Task: estimate the PET-OMat-S (machine-learned potential) result for ScInSe2 (space group No. 194) (biaxially strained by -2% in the (0001) plane).
Answer: cell volume per atom 25 Å³ per atom

Q: What does SevenNet-l3i5 (machine-learned potential) give for InGa2As2Sb (space group Cm)?
A: The cell volume per atom is 28 Å³ per atom.

Task: estimate the r2SCAN+D3(BJ) result for beta-gallium(II) sulfide (uniaxial [0001] strain of -0.75%).
Answer: cell volume per atom 21 Å³ per atom
Experiment gives unstrained GaS (P63/mmc) a volume of 21.57 Å³/atom (diffraction).

Task: estimate the r2SCAN+rVV10 result for Rb2CaThO4 (space group No. 10).
Answer: cell volume per atom 18 Å³ per atom

Q: What does rSCAN give for indium tantalate (space group No. 216)?
A: The cell volume per atom is 29 Å³ per atom.
Measurements on InTaO4 (P2/c) find a volume of 11.98 Å³/atom (diffraction).

Q: What does GGA-PBEsol give for CdSc2Ag (space group No. 123)?
A: The cell volume per atom is 20 Å³ per atom.

Q: What does HSE give for LaYMn2Ru2P4 (space group No. 21)?
A: The cell volume per atom is 15 Å³ per atom.

Task: estimate the vdW-DF2 result for SrLaPSe (space group No. 160) (biaxially strained by +1.6% in the (0001) plane).
Answer: cell volume per atom 32 Å³ per atom

Task: estimate the HISS result for PtAg (space group No. 70).
Answer: cell volume per atom 16 Å³ per atom

Q: What does r²SCAN give for Y4Cu4O4SSe3 (space group P4mm)?
A: The cell volume per atom is 16 Å³ per atom.

Task: estimate the rSCAN result for B2NP (space group No. 26).
Answer: cell volume per atom 9 Å³ per atom

Q: What does HSE give for ScSbNi2O6 (space group No. 146) (biaxially strained by -1.5% in the (11-20) plane) (remark: not the ground state)?
A: The cell volume per atom is 11 Å³ per atom.

Q: What does HSE give for Al2AsSb (space group No. 115) (uniaxial [110] strain of -1.5%)?
A: The cell volume per atom is 26 Å³ per atom.

Q: What does MACE-MPA-0 (machine-learned potential) give for Ba2OsBiO6 (space group No. 148) (uniaxial [1-100] strain of +1.5%) (remark: not the ground state)?
A: The cell volume per atom is 16 Å³ per atom.

Q: What does r²SCAN give for GeSSe (space group No. 9)?
A: The cell volume per atom is 26 Å³ per atom.

Q: What does rMS-RPBEl give for BaAu2 (space group No. 191)?
A: The cell volume per atom is 29 Å³ per atom.
In experiments on it, the volume is 27.44 Å³/atom (diffraction).